Formula & Symmetry & System & Theory & Computed smallest direct gap [eV] & measured \\
\hline
bulk Janus 3R-MoSSe & - & - & HSE06@PBE & 2.304 & - \\
wurtzite InP & - & - & HSE06@PBE & 1.137 & InP (P63mc): band gap 1.42 eV (nanostructure, 300 K, photoluminescence) \\
chalcostibite CuSbS2 & Pnma & - & DFT-HSE06 & 1.661 & smallest direct gap 1.6 eV (300 K, optical absorption) \\
beta-HgS(110) slab & - & t$_{film}$ = 14.6 Å & DFT-HSE06 & 1.136 & HgS (F-43m): optical gap 0.54 eV (film, absorption edge from transmission and reflection) \\